Simulation summary

## O6Sr3Tl2 [Pbam, No. 55]
r²SCAN results
volume: 16.0 Å³/atom

## OsSc2Si [P4/mmm, No. 123], no spin
r²SCAN+rVV10 results
volume: 16.8 Å³/atom

## Ho3Co4Ga4 [Immm]
revTPSS results
volume: 16.2 Å³/atom

## CuPrS2 [P21/c, No. 14]
r²SCAN results
volume: 20.3 Å³/atom
experiment: volume = 20.10 Å³/atom (diffraction)

## CHf2N4 [P-3m1, No. 164]
r²SCAN results
volume: 12.3 Å³/atom

## AgGaSe3Zn [C222, No. 21]
r²SCAN+rVV10 results
volume: 23.8 Å³/atom

## MgPd14Pt [P4/mmm]
r²SCAN results
volume: 15.0 Å³/atom

## BaCaIn6O12Sr [P-6, No. 174]
r²SCAN results
volume: 13.4 Å³/atom

## AgPt2Se4 [P2/m, No. 10]
r²SCAN+rVV10 results
volume: 22.0 Å³/atom

## Bi2FeHf4 [I4/mcm, No. 140]
r²SCAN results
volume: 22.6 Å³/atom

## Ba4Cu [Cmce, No. 64], no spin
r²SCAN results
volume: 55.3 Å³/atom

## Al32CGe15S16 [P-4, No. 81]
r²SCANh results
volume: 21.3 Å³/atom

## Nd3Ni4Si4 [Immm, No. 71]
r²SCAN results
volume: 17.2 Å³/atom

## FeCo2Pb3 [Pmma]
r²SCAN results
volume: 20.2 Å³/atom

## Cd2O8Ti3 [C2/m, No. 12]
r²SCAN results
volume: 12.0 Å³/atom

## Mo2Si3Ti3 [Amm2, No. 38]
r²SCAN+rVV10 results
volume: 14.7 Å³/atom

## C36Ga12N11PSi36 [Cm, No. 8]
r²SCAN results
volume: 10.7 Å³/atom

## Cr7O32SeSr8 [P1, No. 1]
r²SCAN results
volume: 14.3 Å³/atom

## Sc5SiTe4 [I4/m, No. 87]
r²SCAN+rVV10 results
volume: 24.4 Å³/atom

## NiRh3Zn4 [P4/mmm, No. 123]
r²SCAN results
volume: 12.9 Å³/atom

## Au3Ni [P4/mmm, No. 123]
r²SCAN results
volume: 15.7 Å³/atom

## Mn3FeGa4 [P4/mmm]
r²SCAN results
volume: 13.8 Å³/atom

## Cu2Ga2Th [P4/nmm, No. 129]
r²SCAN results
volume: 17.6 Å³/atom

## Li3Te8Tm4 [P-3m1, No. 164]
r²SCAN+rVV10 results
volume: 29.0 Å³/atom